{"compound": "Sc3N2S", "space_group": "Immm", "method": "SOGGA11", "formation energy [eV atom⁻¹]": -1.73}
{"compound": "cubic ZrPt3", "system": "biaxially strained by +0.75% in the (001) plane", "method": "DFT-LDA", "D(E) averaged from about 0.2 eV below to about 0.2 eV above EF [states/eV per atom]": 0.149, "E_strain [meV per atom]": 1.901, "average in-plane stress (tensile positive) [GPa]": 2.779}
{"compound": "Ba4Tl3InBi3As", "space_group": "Cm", "method": "DFT (PBEsol)", "cell volume per atom [Å³/atom]": 37.1}
{"compound": "Zn4SSe2Te", "space_group": "Cm", "method": "DFT (PBEsol)", "formation energy [eV atom⁻¹]": -0.62}
{"compound": "CoIr3Sb4Te4", "space_group": "R3", "system": "biaxially strained by -2.4% in the (0001) plane", "method": "GLLB-SC", "calculated direct gap Eg,dir [eV]": 0.953}
{"compound": "CaZn2O3", "space_group": "P63mc", "method": "PET-MAD-S 1.6 (machine-learned potential)", "Hill shear modulus [GPa]": 18.63, "Young's modulus E in the Hill approximation [GPa]": 52.99, "stiffness matrix element C11 [GPa]": 156.6, "stiffness matrix element C12 [GPa]": 95.23, "stiffness matrix element C13 [GPa]": 90.10, "stiffness matrix element C33 [GPa]": 154.3}
{"compound": "Al3InPAsSb2", "space_group": "Amm2", "method": "hybrid DFT (HSE06)", "electron band mass [m0]": 0.17}
{"compound": "In3Ga4P6As", "space_group": "R3m", "system": "+3% biaxial strain in the (0001) plane", "method": "r2SCAN+D3(BJ)", "E_strain [meV per atom]": 20.08, "average in-plane stress (tensile positive) [GPa]": 4.516}
{"compound": "AuNiAgIn", "space_group": "F222", "method": "DFT (PBEsol)", "cell volume per atom [Å³/atom]": 16.0}
{"compound": "Sc2AlF9", "space_group": "P-3m1", "system": "biaxially strained by -0.8% in the (0001) plane", "method": "DFT (r2SCAN)", "remark": "without LO-TO splitting", "top zone-centre optical mode [1/cm]": 707}
{"compound": "Mg4ZnHgO6", "space_group": "C2/m", "method": "BEEF-vdW", "electron band mass [m0]": 0.26}
{"compound": "Mg3Cu2In", "space_group": "P4/mmm", "system": "biaxially strained by -1.5% in the (001) plane", "method": "hybrid DFT (HSE06)", "D(E) averaged from about 0.2 eV below to about 0.2 eV above EF [states/eV per atom]": 0.287}
{"compound": "BaLaCuS2Se", "space_group": "Cmcm", "method": "DFT (PBEsol)", "average high-frequency dielectric constant": 6.856, "zero-frequency electronic refractive index (directional average)": 2.618}
{"compound": "inverse perovskite Ti3InN", "system": "biaxially strained by +2% in the (001) plane", "method": "r2SCAN+D3(BJ)-ATM+SOC", "calculated band-gap energy [eV]": 0.00}
{"compound": "barium monosilicide (BaSi)", "space_group": "Pnma", "method": "MS-PBEl", "remark": "doubtful: it includes the strain energy of another functional's geometry", "formation energy [eV atom⁻¹]": -0.41, "experimental value": "BaSi (Cmcm): formation enthalpy -0.5193 eV/atom (powder, Knudsen effusion vapour pressures)"}
{"compound": "Fe3Ni3Zn2C2", "space_group": "Fmmm", "method": "hybrid DFT (HSE06)", "cell volume per atom [Å³/atom]": 11.1}
{"compound": "rocksalt gallium nitride", "method": "DFT (PBEsol)", "highest Γ-point phonon frequency of the simulation cell [1/cm]": 241.9}
{"compound": "K2MnCl4Br2", "space_group": "I4/mmm", "system": "biaxially strained by +2.4% in the (001) plane", "method": "r2SCAN+SOC", "net spin moment [μ_B/atom]": 0.33}
{"compound": "AgICl6", "space_group": "Fm-3m", "method": "rMGGAC", "calculated band-gap energy [eV]": 0.47}
{"compound": "Y4Zr", "space_group": "I4/m", "method": "r2SCAN+D3(BJ)+SOC", "formation energy [eV atom⁻¹]": 0.11}
{"compound": "NiCuSb2", "space_group": "P-3m1", "method": "DFT (PBEsol)", "remark": "without LO-TO splitting", "top zone-centre optical mode [1/cm]": 237}
{"compound": "Sc2SiGeSe6", "space_group": "R3", "method": "rVV10", "cell volume per atom [Å³/atom]": 25.2}
{"compound": "barium cuprate (BaCuO2)", "space_group": "Cmcm", "method": "DFT-LDA", "remark": "doubtful: it includes the strain energy of another functional's geometry", "formation energy [eV atom⁻¹]": -1.95}
{"compound": "Cd2PbZnSe4", "space_group": "I-42m", "method": "WC", "highest Γ-point phonon frequency of the simulation cell [1/cm]": 207.2}
{"compound": "Sn2Te2Se", "space_group": "C2/m", "method": "DFT-LDA", "D(E) averaged from about 0.4 eV below to about 0.4 eV above EF [states/eV per atom]": 0.478}
{"compound": "YNi2Ga2C", "space_group": "P4/mmm", "method": "DFT (PBEsol)", "remark": "without LO-TO splitting", "top zone-centre optical mode [1/cm]": 414}
{"compound": "TiRh2Zn", "space_group": "P4/mmm", "method": "DFT (PBEsol)", "remark": "without LO-TO splitting", "top zone-centre optical mode [1/cm]": 291}
{"compound": "WRu3Cu2", "space_group": "P4/mmm", "method": "PET-OMAD-S (machine-learned potential)", "Hill shear modulus [GPa]": 87.84, "Young's modulus E in the Hill approximation [GPa]": 235.0, "stiffness matrix element C11 [GPa]": 359.0, "stiffness matrix element C12 [GPa]": 184.6, "stiffness matrix element C13 [GPa]": 209.1, "stiffness matrix element C33 [GPa]": 264.3}
{"compound": "W3Mo", "space_group": "Ama2", "method": "optB88-vdW", "remark": "doubtful: it includes the strain energy of another functional's geometry", "formation energy [eV atom⁻¹]": 0.09}
{"compound": "FrAuSe", "space_group": "Cmcm", "method": "MS1", "electron band mass [m0]": 0.25}
{"compound": "VCr2", "space_group": "Fd-3m", "method": "DFT (PBEsol)", "formation energy [eV atom⁻¹]": 0.05}
{"compound": "PbCd2Te3", "space_group": "Pmn2_1", "method": "SCAN+rVV10", "remark": "doubtful: it includes the strain energy of another functional's geometry", "formation energy [eV atom⁻¹]": -0.34}